HfMoN₂ (space group #164) | PBE | average volume per atom: 11 Å^3/atom
Hf4NbTa5Si6 (space group P3) | PET-OMAD-S (machine-learned potential) | average volume per atom: 17 Å^3/atom
γ-TiCu (space group P4/nmm) | PBEsol | average volume per atom: 14 Å^3/atom [experiment: volume 14.22 Å³/atom (diffraction)]
Sm₁₁Ni₄In₉ (space group #65) | PBE | average volume per atom: 25 Å^3/atom
GaAl₃AsSb₃ (space group #8), +2% biaxial strain in the (100) plane | PET-OMAD-S (machine-learned potential) | average volume per atom: 28 Å^3/atom
Hf₂GeSiO₈ (space group #82), -2.4% biaxial strain in the (110) plane | MACE-MPA-0 (machine-learned potential) | average volume per atom: 10 Å^3/atom
GaAlNP (space group #160), at 2.5 GPa | PBE | average volume per atom: 16 Å^3/atom
AgO₄I (space group #121) | PBE+D3(BJ) | average volume per atom: 16 Å^3/atom [experiment: AgO4I (I41/a): volume 14.51 Å³/atom (diffraction)]
TiSi₂O₆ (space group #5), +1% uniaxial strain along [010] | LAK | average volume per atom: 14 Å^3/atom
Ni₇Ge₂Si₂ (space group #156), at 2 GPa | PBEsol | average volume per atom: 12 Å^3/atom
TiWNi₂Si₄ (space group #10), at 4 GPa | PET-OMat-S (machine-learned potential) | average volume per atom: 13 Å^3/atom
perovskite yttrium chromite, +3% biaxial strain in the (001) plane | PBEsol (remark: not the ground state) | average volume per atom: 11 Å^3/atom
delta-tungsten carbide, +1.5% biaxial strain in the (0001) plane | PET-OMAD-S (machine-learned potential) | average volume per atom: 11 Å^3/atom [experiment: unstrained WC (P-6m2): volume 10.32 Å³/atom (diffraction)]
Zn₂PbP₂ (space group #115) | PET-MAD-S 1.6 (machine-learned potential) | average volume per atom: 20 Å^3/atom
tin monoxide (space group #31) | optB86b-vdW (remark: doubtful) | average volume per atom: 18 Å^3/atom [experiment: SnO (P4/nmm): volume 18.13 Å³/atom (296 K, diffraction)]
h-magnesium oxide (space group #194), at 16 GPa | SevenNet-0 (machine-learned potential) | average volume per atom: 10 Å^3/atom [experiment: MgO (Fm-3m) at ambient pressure: volume 9.34 Å³/atom (300 K, diffraction)]
Ta₄GeC₃ (space group #215) | LDA | average volume per atom: 16 Å^3/atom
Au2PTe3I2 (space group Pm), +1% biaxial strain in the (001) plane | PBE | average volume per atom: 31 Å^3/atom
Ag₅Bi₃Sb₄ (space group #25) | PBEsol | average volume per atom: 24 Å^3/atom
RbHgCl₃ (space group #221) | PBE | average volume per atom: 31 Å^3/atom
Ga3AlSb4 (space group Cc) | PET-OMat-S (machine-learned potential) | average volume per atom: 30 Å^3/atom
Li₅NbO₅ (space group #12) | r2SCAN | average volume per atom: 10 Å^3/atom
Zr3N4 (space group Fd-3m) | WC | average volume per atom: 13 Å^3/atom [experiment: Zr3N4 (I-43d): volume 10.94 Å³/atom (diffraction)]
As₂AlB₃N₆ (space group #156) | rev-vdW-DF2 | average volume per atom: 11 Å^3/atom